DFT results

optB88-vdW predicts that ZnSnO<sub>2</sub> (P4mm, #99) (remark: doubtful) has an average electron effective mass of 0.33 m_0.

PET-MAD-S 1.6 (machine-learned potential) predicts that delta-HAlO<sub>2</sub> (Pmn2<sub>1</sub>, #31) has an atomic volume of 7 Å^3/atom. In the lab, it shows a volume of 7.05 Å³/atom (diffraction).

PBE+U predicts that Cs4Rb2Cr2O7 (P21/c) has a net spin moment of 0.0 Bohr magnetons per atom.

DFT (LDA) predicts that Hf2WTaO8 (Cmmm) (-1% biaxial strain in the (001) plane) has a distance from tantalum to the furthest atom in its first coordination sphere of 2.035 Å and a lattice strain perpendicular to the (001) planes of 1.046 %.

DFT-PBE predicts that AlIn<sub>3</sub>NSb<sub>3</sub> (Pmm2, #25) (+0.5% (001) biaxial strain) has an atomic volume of 29 Å^3/atom.

DFT-PBEsol predicts that wurtzite ZnSe has an atomic volume of 22 Å^3/atom. In the lab, it shows a volume of 22.39 Å³/atom (diffraction).

PBEsol+D3(BJ) predicts that Li<sub>8</sub>S<sub>3</sub>O (Pm-3m, #221) has an atomic volume of 13 Å^3/atom.

DFT-PBE predicts that Ni<sub>2</sub>Pt<sub>2</sub>GeSi<sub>3</sub> (Pm, #6) has a DOS within ~0.2 eV of E<sub>F</sub> of 0.262 states/eV per atom.

PBEsol0 predicts that Na6PBi (P-6m2) (+0.75% biaxial strain in the (0001) plane) has a calculated bandgap of 1.0 eV.

DFT-PBE predicts that SnSrCs<sub>2</sub>Cl<sub>6</sub> (P4/mmm, #123) has an E<sub>f</sub> of -2.1 eV per atom.

PET-OMat-S (machine-learned potential) predicts that AuInTe (P6<sub>3</sub>/mmc, #194) has a min. optical phonon freq. at Γ (imag. as negative) of -42.54 cm^-1.

PBE+D3(BJ) gives Ga<sub>3</sub>InSe<sub>3</sub>S (P3m1, #156) an elastic stiffness c13 of 11.35 GPa, an elastic stiffness c33 of 36.73 GPa, an elastic stiffness c44 of 10.90 GPa and a polycrystalline Poisson's ratio ν (Hill average) of 0.242.

DFT-HSE06 gives VTiW<sub>2</sub>O<sub>8</sub> (Immm, #71) (+2.4% (001) biaxial strain) (remark: not the ground state) a calculated bandgap of 0.0 eV.

DFT-r2SCAN gives Pb2SbVO6 (Amm2) (+0.75% biaxial strain in the (100) plane) a calculated smallest direct gap of 1.860 eV.

DFT-r2SCAN predicts that ReW<sub>3</sub>Se<sub>8</sub> (P-6m2, #187) has a net spin moment of 0.1 Bohr magnetons per atom.

DFT-PBE gives WZ GaAs an atomic volume of 24 Å^3/atom. When GaAs (F-43m) is measured, the volume is 22.59 Å³/atom (diffraction).

r²SCAN+D3(BJ) gives Al<sub>3</sub>La<sub>3</sub>N<sub>2</sub>O<sub>6</sub> (Cm, #8) (ε_[001] = +2.4%, uniaxial) an average electron effective mass of 0.50 m_0.

PBE+D3 predicts that HgLi<sub>2</sub>SiTe<sub>4</sub> (I-42m, #121) (remark: doubtful) has an average electron effective mass of 0.12 m_0.

r²SCAN+rVV10 gives In3GaSe3S (P3m1) an atomic volume of 27 Å^3/atom.

PBE+D3(BJ) gives 3R-NbSe<sub>2</sub> (R3m, #160) an atomic volume of 21 Å^3/atom. Experiment gives it a volume of 21.62 Å³/atom (diffraction).

PBE+D3 predicts that Al3PAs2 (P3m1) (+4.5% shear strain between [11-20] and [0001]) has an average electron effective mass of 0.34 m_0.

HSE06+D3(BJ) gives SnO (Pmn21) (+2% uniaxial strain along [001], other dimensions held) a calculated smallest direct gap of 2.645 eV. Experiment gives unstrained SnO (P4/nmm) a smallest direct gap of 2.27 eV.

MACE-MPA-0+D3(BJ) (machine-learned potential) predicts that ZrPbSr<sub>2</sub>O<sub>6</sub> (P4/mmm, #123) has an atomic volume of 15 Å^3/atom.

vdW-DF-cx predicts that NiPtSi<sub>2</sub> (Pmn2<sub>1</sub>, #31) (ε_[010] = +1.5%, uniaxial) has an atomic volume of 14 Å^3/atom.

DFT (LDA) gives Zn<sub>3</sub>Mg<sub>5</sub>Se<sub>6</sub>Te<sub>2</sub> (P1, #1) (50% unlike-species pairs, P1 ordering) an atomic volume of 25 Å^3/atom.

DFT-PBEsol predicts that NbInC<sub>2</sub> (P6<sub>3</sub>mc, #186) has a ρ of 6.387 g/cc, a mean nearest-neighbor separation of 2.050 Å, a lattice parameter a of 3.562 Å, a c-axis lattice parameter of 10.96 Å and a mean Nb-site bond distance (CN = 4) of 2.073 Å.

PBE0@PBE gives cubic BAs (F-43m, #216) (applied [001]–[110] shear of +2.25%) a calculated bandgap of 2.3 eV. Measurements on unstrained BAs (cubic, F-43m) find a band gap of 1.81 eV.

DFT-r2SCAN gives WZr<sub>3</sub>Ge<sub>3</sub>Si<sub>5</sub> (P2, #3) an E<sub>f</sub> of -0.4 eV per atom.

DFT-PBEsol predicts that SrTiO3 (P4mm) has an atomic volume of 12 Å^3/atom. As measured, SrTiO3 (Pm-3m) has a volume of 11.91 Å³/atom (diffraction).

DFT-PBEsol predicts that PtFe<sub>3</sub>B<sub>2</sub> (Fmm2, #42) (at the lattice parameters of Fe<sub>3</sub>NiB<sub>2</sub>) has a DOS within ~0.2 eV of E<sub>F</sub> of 0.758 states/eV per atom, a spin polarisation near the Fermi level of -27.19 % and a maximum local spin moment of 1.772 μ_B.

DFT-PBE gives Zn<sub>5</sub>Sn<sub>2</sub>MgTe<sub>8</sub> (P3m1, #156) a ρ of 4.996 g/cc, a mean nearest-neighbor separation of 2.735 Å, a lattice parameter a of 4.405 Å, a c-axis lattice parameter of 31.84 Å and a mean Sn-site bond distance (CN = 4) of 3.119 Å.

DFT-PBEsol gives Na<sub>6</sub>CS (Pmmm, #47) an atomic volume of 26 Å^3/atom.